Simulation summary

Crystal & Symmetry & System & Method & Remark & Ionization potential (IP) [eV] & observed \\
\hline
wurtzite magnesium oxide(11$\bar{2}$0) surface & - & 5.0 Å film & HSE06@PBE & - & 6.7 & MgO (Fm-3m): ionisation energy = 9.1 eV (UPS) \\
cesium iodide(001) surface & #225 & 11.4 Å film & LDA & - & 5.4 & CsI (Pm-3m): ionisation energy = 6.45 eV (photoelectric threshold) \\
1T-hafnium diselenide & - & isolated sheet, 1 layer & LDA & - & 5.7 & - \\
rhombohedral antimony selenide & - & isolated sheet, 1 layer & PBE+D3(BJ) & - & 5.4 & Sb2Se3 (orthorhombic, Pbnm setting, Pnma): ionisation energy = 5.13 eV ((100) face, XPS valence band edge and secondary electron cut-off) \\
AlBN2 & R3m & (11-20) surface, 7.1 Å film & PBEsol & - & 4.9 & - \\
cesium hexabromoselenate(111) surface & #225 & 6.2 Å film & r2SCAN & - & 6.5 & - \\
A-type yttrium oxide(11$\bar{2}$0) surface & #164 & 7.3 Å film & HSE06@PBE & - & 5.6 & - \\
Li$_2$HCl(11$\bar{2}$0) surface & #166 & 15.0 Å film & HSE06@PBE & - & 6.2 & - \\
orthorhombic-I hafnium oxide(001) surface & - & 10.1 Å film & HSE06@PBE & - & 8.4 & - \\
gamma-copper(I) bromide(110) surface & #216 & 7.9 Å film & PW91 & doubtful: the cells may differ in a second way, such as a distortion that only some of them made, so their differences needn't come from the stated change & 5.3 & - \\
YInP2 & R-3m & (11-20) surface, 8.0 Å film & PBE & - & 4.2 & - \\
GeCrTe3 & - & sheet & PBE & - & 5.0 & - \\
cadmium fluoride & - & (111) thin film, about 10 Å thick, with Cl for the outermost F & r2SCAN & - & 8.6 & - \\
AlBNSb & P3m1 & (11-20) surface, 6.8 Å film & r²SCAN+rVV10 & - & 4.5 & - \\
Sb$_4$Se$_3$Te$_3$ & #6 & isolated sheet, 2 layers & HSE06@PBE & doubtful & 5.2 & - \\
Be$_2$HgCdS$_4$(11$\bar{2}$0) surface & #156 & 7.5 Å film & PBEsol & - & 5.9 & - \\
CdMgF$_4$(100) surface & #65 & 10.4 Å film & LDA & - & 8.3 & - \\
GeSnO4 & P21/c & (001) surface, 10.3 Å film & PBE & - & 7.2 & - \\
rhombohedral chromium tribromide & - & isolated sheet, 1 layer & r²SCAN+rVV10 & - & 7.0 & - \\
Janus PtSSe & #156 & isolated sheet, 1 layer & LDA & doubtful & 6.5 & - \\
rutile tin dioxide(100) surface & #136 & 11.9 Å film & LDA & - & 8.3 & SnO2 (rutile, P42/mnm): ionisation energy = 8.5 eV \\
PtZrHfS$_6$ & - & point defect Hf$_{Pt}$ (q = 0) in a sheet, 36-atom cell & vdW-DF2 & - & 6.4 & - \\
aluminum antimonide & - & (110) thin film, about 9 Å thick, with As for the outermost Sb & r2SCAN & - & 5.2 & - \\
Sc$_3$BiSe$_2$Te$_3$S & - & isolated sheet & PBE & doubtful & 5.8 & - \\